Calculations on tetragonal InAl2NAs2 in I-4m2, tetragonal with PBE yield a polycrystalline shear modulus in the Voigt-Reuss-Hill approximation of 35.33 GPa, an aggregate Young's modulus Y (VRH) of 92.04 GPa, an elastic modulus C11 of 135.6 GPa, an elastic modulus C12 of 60.73 GPa, an elastic modulus C13 of 58.52 GPa and an elastic modulus C33 of 89.01 GPa. With PET-OMAD-S (machine-learned potential), we obtain for zinc-blende AlP in F-43m a polycrystalline shear modulus in the Voigt-Reuss-Hill approximation of 42.91 GPa, an aggregate Young's modulus Y (VRH) of 109.8 GPa, an elastic modulus C11 of 121.2 GPa, an elastic modulus C12 of 63.56 GPa, an elastic modulus C44 of 56.04 GPa and a maximum phonon frequency at Γ (simulation cell) of 431.4 cm-1. With PET-OMAD-S (machine-learned potential), we obtain for defect chalcopyrite cadmium indium selenide in I-4, tetragonal a polycrystalline shear modulus in the Voigt-Reuss-Hill approximation of 16.06 GPa, an aggregate Young's modulus Y (VRH) of 40.55 GPa, an elastic modulus C11 of 39.42 GPa, an elastic modulus C12 of 20.48 GPa, an elastic modulus C13 of 23.07 GPa and an elastic modulus C33 of 44.87 GPa. With MACE-MPA-0 (machine-learned potential), we obtain for tetragonal InB2N2P in I-4m2, tetragonal (remark: doubtful: it relaxed to a cell whose proportions differ from the given one's by over 8%) a polycrystalline shear modulus in the Voigt-Reuss-Hill approximation of 58.24 GPa, an aggregate Young's modulus Y (VRH) of 156.2 GPa, an elastic modulus C11 of 290.4 GPa, an elastic modulus C12 of 42.50 GPa, an elastic modulus C13 of 152.8 GPa and an elastic modulus C33 of 193.1 GPa. With PBEsol, we obtain for rhombohedral CsLaS2 in R-3m, rhombohedral a polycrystalline shear modulus in the Voigt-Reuss-Hill approximation of 21.89 GPa, an aggregate Young's modulus Y (VRH) of 55.66 GPa, an elastic modulus C11 of 74.30 GPa, an elastic modulus C12 of 24.04 GPa, an elastic modulus C13 of 25.04 GPa and an elastic modulus C33 of 68.32 GPa. Calculations on GaB3As4 in P-43m with PET-OMAD-S (machine-learned potential) yield a polycrystalline shear modulus in the Voigt-Reuss-Hill approximation of 76.15 GPa, an aggregate Young's modulus Y (VRH) of 186.1 GPa, a maximum phonon frequency at Γ (simulation cell) of 646.2 cm-1, a ΔE_mix vs. F-43m GaAs and F-43m BAs of 164.0 meV atom⁻¹, a VRH Poisson's ratio of 0.222 and an empirical Vickers hardness estimate of 11.50 GPa. Calculations on ZrCO4 in I41/amd with PET-OMAD-S (machine-learned potential) yield a polycrystalline shear modulus in the Voigt-Reuss-Hill approximation of 116.8 GPa, an aggregate Young's modulus Y (VRH) of 296.7 GPa, an elastic modulus C11 of 387.8 GPa, an elastic modulus C12 of 27.20 GPa, an elastic modulus C13 of 159.9 GPa and an elastic modulus C33 of 572.3 GPa. Calculations on hcp lutecium with PET-OMAD-S (machine-learned potential) yield a polycrystalline shear modulus in the Voigt-Reuss-Hill approximation of 27.16 GPa, an aggregate Young's modulus Y (VRH) of 68.45 GPa, an elastic modulus C11 of 88.38 GPa, an elastic modulus C12 of 31.79 GPa, an elastic modulus C13 of 22.34 GPa and an elastic modulus C33 of 98.38 GPa. Experiment gives Lu (P63/mmc) a shear modulus of 27.1 GPa, a Young's modulus of 69.4 GPa (polycrystal, 300 K), a C11 of 86.2 GPa (295 K, measured values compiled by Hearmon), a C12 of 32 GPa (single crystal, ultrasonic), a C13 of 28 GPa (hcp, single crystal, 300 K, adiabatic) and a C33 of 80.86 GPa (hcp, single crystal, 300 K, adiabatic). With MACE-MPA-0 (machine-learned potential), we obtain for tetragonal Ga2InAs2Sb in I-4m2, tetragonal a polycrystalline shear modulus in the Voigt-Reuss-Hill approximation of 24.85 GPa, an aggregate Young's modulus Y (VRH) of 64.17 GPa, an elastic modulus C11 of 89.39 GPa, an elastic modulus C12 of 20.39 GPa, an elastic modulus C13 of 41.90 GPa and an elastic modulus C33 of 74.18 GPa. Calculations on rutile germanium(IV) oxide with PBEsol yield a polycrystalline shear modulus in the Voigt-Reuss-Hill approximation of 131.1 GPa, an aggregate Young's modulus Y (VRH) of 330.2 GPa, an elastic modulus C11 of 289.3 GPa, an elastic modulus C12 of 172.1 GPa and an elastic modulus C13 of 167.5 GPa. In experiments on it, the shear modulus is 150.8 GPa (rutile structure, 298 K, isotropic average), the Young's modulus is 378 GPa (tetragonal), the C11 is 337.2 GPa (single crystal, ultrasonics), the C12 is 188.2 GPa (rutile structure, 298 K) and the C13 is 187.4 GPa (single crystal, ultrasonics). With PBEsol, we obtain for rhombohedral Zn2STe in R3m, rhombohedral ((0001) biaxial strain, ε = +0.75%) a polycrystalline shear modulus in the Voigt-Reuss-Hill approximation of 27.25 GPa, an aggregate Young's modulus Y (VRH) of 70.69 GPa, an elastic modulus C11 of 98.60 GPa, an elastic modulus C12 of 37.02 GPa and an elastic modulus C13 of 34.75 GPa. With PET-OMAD-S (machine-learned potential), we obtain for trigonal CdHgSSe in P3m1, trigonal a polycrystalline shear modulus in the Voigt-Reuss-Hill approximation of 14.00 GPa, an aggregate Young's modulus Y (VRH) of 38.63 GPa, an elastic modulus C11 of 73.27 GPa, an elastic modulus C12 of 47.50 GPa, an elastic modulus C13 of 38.60 GPa and an elastic modulus C33 of 85.28 GPa. Calculations on cubic Ag3Pt in Pm-3m, cubic with PET-OMAD-S (machine-learned potential) yield a polycrystalline shear modulus in the Voigt-Reuss-Hill approximation of 43.09 GPa, an aggregate Young's modulus Y (VRH) of 117.6 GPa, a maximum phonon frequency at Γ (simulation cell) of 187.4 cm-1, a mixing enthalpy (reference states: Pt and Ag, both in space group Fm-3m) of 22.27 meV atom⁻¹, a VRH Poisson's ratio of 0.364 and a longitudinal wave velocity of the polycrystalline aggregate of 3.882 km/s. Calculations on tetragonal WHfSi in I4mm, tetragonal with MACE-MPA-0 (machine-learned potential) yield a polycrystalline shear modulus in the Voigt-Reuss-Hill approximation of 61.07 GPa, an aggregate Young's modulus Y (VRH) of 164.0 GPa, an elastic modulus C11 of 279.1 GPa, an elastic modulus C12 of 178.1 GPa, an elastic modulus C13 of 138.3 GPa and an elastic modulus C33 of 176.2 GPa. With PBEsol, we obtain for hexagonal YSeH in P-6m2, hexagonal (+2.4% axial strain in the [11-20] direction) a polycrystalline shear modulus in the Voigt-Reuss-Hill approximation of 67.57 GPa, an aggregate Young's modulus Y (VRH) of 160.4 GPa, a strain energy per atom of 4.377 meV atom⁻¹, a uniaxial stress σ (positive in tension) of 3.710 GPa and a VRH Poisson's ratio of 0.187. With PET-OMAD-S (machine-learned potential), we obtain for CuAu-ordered AlGaAs2 in P-4m2 a polycrystalline shear modulus in the Voigt-Reuss-Hill approximation of 36.78 GPa, an aggregate Young's modulus Y (VRH) of 92.86 GPa, a maximum phonon frequency at Γ (simulation cell) of 357.6 cm-1, a ΔE_mix vs. F-43m GaAs and F-43m AlAs of 4.293 meV atom⁻¹, a VRH Poisson's ratio of 0.263 and a longitudinal wave velocity of the polycrystalline aggregate of 5.048 km/s. Calculations on rhombohedral cadmium germanium nitride in R-3m, rhombohedral with PET-OMAD-S (machine-learned potential) yield a polycrystalline shear modulus in the Voigt-Reuss-Hill approximation of 72.72 GPa, an aggregate Young's modulus Y (VRH) of 192.7 GPa, an elastic modulus C11 of 341.0 GPa, an elastic modulus C12 of 120.7 GPa, an elastic modulus C13 of 96.59 GPa and an elastic modulus C33 of 338.3 GPa. Calculations on zinc-blende cadmium(II) selenide with PBEsol yield a polycrystalline shear modulus in the Voigt-Reuss-Hill approximation of 15.63 GPa, an aggregate Young's modulus Y (VRH) of 42.66 GPa, an elastic modulus C11 of 64.49 GPa, an elastic modulus C12 of 46.50 GPa, an elastic modulus C44 of 22.63 GPa and a maximum phonon frequency at Γ (simulation cell) of 183.5 cm-1. In experiments on CdSe (F-43m), the Young's modulus is 53 GPa (film, on GaSb (211)B substrate, nanoindentation). In experiments on CdSe (P63mc), the shear modulus is 15.3 GPa. With PBEsol, we obtain for sulvanite Cu3NbTe4 in P-43m a polycrystalline shear modulus in the Voigt-Reuss-Hill approximation of 23.91 GPa, an aggregate Young's modulus Y (VRH) of 58.88 GPa, an elastic modulus C11 of 70.67 GPa, an elastic modulus C12 of 19.48 GPa and an elastic modulus C44 of 22.84 GPa. Calculations on Li4I3Cl in Pm-3m with PBE yield a polycrystalline shear modulus in the Voigt-Reuss-Hill approximation of 13.10 GPa, an aggregate Young's modulus Y (VRH) of 32.64 GPa, a maximum phonon frequency at Γ (simulation cell) of 200.1 cm-1, a VRH Poisson's ratio of 0.245, a longitudinal wave velocity of the polycrystalline aggregate of 3.256 km/s and a transverse acoustic velocity v_T in polycrystalline form of 1.891 km/s. Calculations on rock-salt magnesium monosulfide (+1% axial strain in the [001] direction) with PBEsol yield a polycrystalline shear modulus in the Voigt-Reuss-Hill approximation of 54.04 GPa, an aggregate Young's modulus Y (VRH) of 131.2 GPa, a strain energy per atom of 0.685 meV atom⁻¹, a uniaxial stress σ (positive in tension) of 1.294 GPa and a VRH Poisson's ratio of 0.214. Calculations on AuIn2 in Fm-3m (at 4 GPa) with PET-OMAD-S (machine-learned potential) yield a polycrystalline shear modulus in the Voigt-Reuss-Hill approximation of 19.64 GPa, an aggregate Young's modulus Y (VRH) of 54.96 GPa, an elastic modulus C11 of 113.5 GPa, an elastic modulus C12 of 79.16 GPa, an elastic modulus C44 of 21.48 GPa and a VRH Poisson's ratio of 0.399. With PET-OMAD-S (machine-learned potential), we obtain for cubic K4I3Cl in Pm-3m, cubic a polycrystalline shear modulus in the Voigt-Reuss-Hill approximation of 6.42 GPa, an aggregate Young's modulus Y (VRH) of 16.67 GPa, a maximum phonon frequency at Γ (simulation cell) of 122.4 cm-1, a VRH Poisson's ratio of 0.298, a longitudinal wave velocity of the polycrystalline aggregate of 2.750 km/s and a transverse acoustic velocity v_T in polycrystalline form of 1.476 km/s. With PET-OMAD-S (machine-learned potential), we obtain for tetragonal LaNi2Si2 in I4/mmm, tetragonal a polycrystalline shear modulus in the Voigt-Reuss-Hill approximation of 58.05 GPa, an aggregate Young's modulus Y (VRH) of 149.6 GPa, an elastic modulus C11 of 205.2 GPa, an elastic modulus C12 of 74.71 GPa, an elastic modulus C13 of 89.62 GPa and an elastic modulus C33 of 150.5 GPa. Calculations on cubic In3BN4 in P-43m, cubic with PET-OMAD-S (machine-learned potential) yield a polycrystalline shear modulus in the Voigt-Reuss-Hill approximation of 85.60 GPa, an aggregate Young's modulus Y (VRH) of 220.0 GPa, a maximum phonon frequency at Γ (simulation cell) of 685.0 cm-1, a ΔE_mix vs. F-43m BN and F-43m InN of 280.7 meV atom⁻¹, a VRH Poisson's ratio of 0.285 and a longitudinal wave velocity of the polycrystalline aggregate of 6.432 km/s. With LDA, we obtain for zinc-blende aluminium arsenide a polycrystalline shear modulus in the Voigt-Reuss-Hill approximation of 40.76 GPa, an aggregate Young's modulus Y (VRH) of 103.6 GPa, an elastic modulus C11 of 111.9 GPa, an elastic modulus C12 of 57.09 GPa and an elastic modulus C44 of 53.22 GPa. Experimentally, it has a shear modulus of 44 GPa, a Young's modulus of 116 GPa, a C11 of 120.5 GPa (cubic, 298 K), a C12 of 57.2 GPa (zinc blende, 300 K) and a C44 of 59.5 GPa (zinc blende, 300 K). Calculations on tetragonal Ti2TaRu3 in P4/mmm, tetragonal with r²SCAN yield a polycrystalline shear modulus in the Voigt-Reuss-Hill approximation of 109.3 GPa, an aggregate Young's modulus Y (VRH) of 284.6 GPa, an elastic modulus C11 of 412.6 GPa, an elastic modulus C12 of 145.8 GPa, an elastic modulus C13 of 156.2 GPa and an elastic modulus C33 of 422.4 GPa. Calculations on Ta2WCN2 in P3m1 with SevenNet-0 (machine-learned potential) yield a polycrystalline shear modulus in the Voigt-Reuss-Hill approximation of 110.0 GPa, an aggregate Young's modulus Y (VRH) of 288.1 GPa, an elastic modulus C11 of 399.4 GPa, an elastic modulus C12 of 159.7 GPa, an elastic modulus C13 of 155.6 GPa and an elastic modulus C33 of 546.2 GPa. Calculations on cubic zirconium oxide sulfide with PET-OMAD-S (machine-learned potential) yield a polycrystalline shear modulus in the Voigt-Reuss-Hill approximation of 51.64 GPa, an aggregate Young's modulus Y (VRH) of 137.6 GPa, an elastic modulus C11 of 198.9 GPa, an elastic modulus C12 of 105.1 GPa, an elastic modulus C44 of 55.09 GPa and a VRH Poisson's ratio of 0.332. With PET-OMAD-S (machine-learned potential), we obtain for tetragonal tantalum monophosphide in I4_1md, tetragonal (P = 8 GPa) a polycrystalline shear modulus in the Voigt-Reuss-Hill approximation of 118.4 GPa, an aggregate Young's modulus Y (VRH) of 304.4 GPa, an elastic modulus C11 of 383.1 GPa, an elastic modulus C12 of 203.0 GPa, an elastic modulus C13 of 167.2 GPa and an elastic modulus C33 of 309.0 GPa. Calculations on tetragonal Sc3AlN4 in I4/mmm, tetragonal ((001) biaxial strain, ε = -0.5%) with PBEsol yield a polycrystalline shear modulus in the Voigt-Reuss-Hill approximation of 169.4 GPa, an aggregate Young's modulus Y (VRH) of 406.6 GPa, an elastic modulus C11 of 432.8 GPa, an elastic modulus C12 of 116.9 GPa and an elastic modulus C13 of 127.1 GPa. With PET-OMat-S (machine-learned potential), we obtain for trigonal AgCuSb2 in P-3m1, trigonal a polycrystalline shear modulus in the Voigt-Reuss-Hill approximation of 16.79 GPa, an aggregate Young's modulus Y (VRH) of 46.23 GPa, an elastic modulus C11 of 84.90 GPa, an elastic modulus C12 of 55.85 GPa, an elastic modulus C13 of 45.35 GPa and an elastic modulus C33 of 98.86 GPa.